Simulation summary

FePtNi$_6$ in Fm$\bar{3}$m, no. 225, Co$_\text{Fe}$ center, 1 out of 4 by DFT (PBEsol) -> DOS within ~0.4 eV of E$_F$ 1.222 states/eV per atom, electron spin polarization in an energy window around E$_F$ -59.81 %, net spin magnetic moment per cell 27.57 Bohr magnetons, largest atomic spin magnetic moment 2.970 Bohr magnetons
GaS, As$_\text{S}$ center in a sheet, 12.5% As-doped, at an in-plane biaxial strain of +1.2% by AM05 (remark: doubtful) -> ionisation energy 5.54 eV
ordered Hf$_{0.75}$Zr$_{0.25}$C in Pmmm, no. 47, Na$_\text{Zr}$ center, 1 out of 4 by r2SCAN meta-GGA -> a-axis lattice constant 3.297 angstrom, cell parameter along the b axis 4.663 angstrom, c 6.603 angstrom, average distance from the dopant site to its 6 nearest neighbors 2.439 angstrom, ΔV$_{atom}$/V$_{atom}$ 0.434 %
OsRuAl$_4$ in C2/m, no. 12 by HSE06 hybrid DFT -> calculated band-gap energy 0.78 eV
InAlPAs in R3m, (11-20) surface, 8.2 Å film by DFT (PBEsol) -> specific surface energy 0.72 J m⁻²
GaSb, thin film exposing the (110) face, ~9 Å thick, outermost Sb replaced by P by DFT (PBEsol) -> conduction band minimum below the vacuum level 4.53 eV
Bi$_2$TeSe$_2$ in C2/m, no. 12, nanosheet, 2 monolayers by PBE+D3(BJ) -> calculated lowest direct bandgap 0.530 eV [experimental value: bulk Bi2TeSe2 (alloy, R-3m): band gap 0.25 eV (ARPES at 10-80 K)]
WGeSi in Fmm2, no. 42, neutral Ge$_\text{Si}$ center (next to 3 Ge, 2 Si and 5 W), 27-atom supercell, referenced to the pure elements by AM05 (remark: doubtful: it includes the strain energy of another functional's geometry) -> energy of formation 0.55 eV
TaSnSe$_4$ in P2/m, no. 10, nanosheet, layer count 1 by optB88-vdW -> vacuum work function 5.68 eV
K$_4$ZnP$_2$ in R$\bar{3}$m, no. 166, neutral Va$_\text{Zn}$ center, 28-atom simulation cell by r2SCAN meta-GGA -> net spin magnetic moment per cell 0.001 Bohr magnetons, largest atomic spin magnetic moment 0.000 Bohr magnetons
ordered Na$_{0.75}$Li$_{0.25}$Cl in Pm$\bar{3}$m, no. 221 by PET-OMat-S (machine-learned potential) (remark: doubtful: the cell and its end members may not have kept one structure) -> E$_{mix}$ (ref. LiCl and NaCl, both Fm$\bar{3}$m) 25.20 meV per atom
Si$_3$CGe$_2$ in I$\bar{4}$m2, no. 119, (100)-oriented surface, 5.4 Å thick layer by DFT (PBEsol) -> DOS within ~0.2 eV of E$_F$ 0.425 states/eV per atom
sphalerite ZnTe by DFT (PBE) -> a-axis lattice constant 6.182 angstrom [experimental value: a = 6.104 Å (300 K)]
Ga2NAs in R3m by MS2 -> DOS within ~0.4 eV of E$_F$ 0.117 states/eV per atom
B1 LiBr, Mn$_\text{Li}$ center, 12.5% Mn doping by rSCAN (remark: doubtful: the moment doesn't fit the electron count, so bands are partly filled on this k-mesh) -> net spin magnetic moment per cell 4.469 Bohr magnetons, largest atomic spin magnetic moment 3.926 Bohr magnetons
CaCo$_4$O$_8$ in R$\bar{3}$m, no. 166, F$_\text{O}$ center (site 2 of 2), 1 out of 16 by DFT (PBE) (remark: doubtful) -> DOS within ~0.4 eV of E$_F$ 0.480 states/eV per atom, electron spin polarization in an energy window around E$_F$ -57.06 %
TaWSSe$_3$ in P3m1, no. 156, neutral S$_\text{W}$ center, 24-atom simulation cell by MS2 -> DOS within ~0.4 eV of E$_F$ 0.540 states/eV per atom
InAl$_2$Sb$_3$ in Imm2, no. 44, (010)-oriented surface, 20.2 Å thick layer by PBE+D3(BJ) -> conduction band minimum below the vacuum level 4.03 eV
ordered Ge$_{0.125}$Si$_{0.875}$ in Amm2, no. 38, neutral Si$_\text{i}$ center, 32-atom supercell, Si-rich conditions by MACE-MPA-0 (machine-learned potential) -> energy of formation 2.85 eV
ordered CuIn$_{0.5}$Ga$_{0.5}$W$_2$O$_8$ in C2, no. 5 by r2SCAN meta-GGA -> formation energy per atom -2.02 eV/atom
ordered Cd$_{0.25}$Zn$_{0.75}$O in P3m1, no. 156, neutral Zn$_\text{Cd}$ center (site 2 of 2), 48-atom simulation cell by HSE03 -> calculated largest energy gap near the Fermi level 1.470 eV, calculated energy separation between the highest filled and lowest empty states 1.470 eV [experimental value: Cd0.25Zn0.75O (alloy, P63mc): band gap 2.46 eV (film, near-band-edge luminescence)]
Al$_2$InB$_3$Sb$_5$As in P1, no. 1 by AM05 (remark: doubtful: it includes the strain energy of another functional's geometry) -> formation energy per atom 0.30 eV/atom
ordered Ga$_{0.25}$Al$_{0.75}$P$_{0.5}$Sb$_{0.5}$ in P$\bar{4}$m2, no. 115 by HSE06@PBE -> calculated largest energy gap near the Fermi level 1.440 eV, calculated energy separation between the highest filled and lowest empty states 1.440 eV
Pd$_6$Ge$_2$Si in P3, no. 143, As$_\text{Ge}$ center (9-fold site), 1 out of 6 by DFT (PBEsol) -> a-axis lattice constant 6.632 angstrom, c 3.439 angstrom, average distance from the dopant site to its 9 nearest neighbors 2.537 angstrom, ΔV$_{atom}$/V$_{atom}$ 0.133 %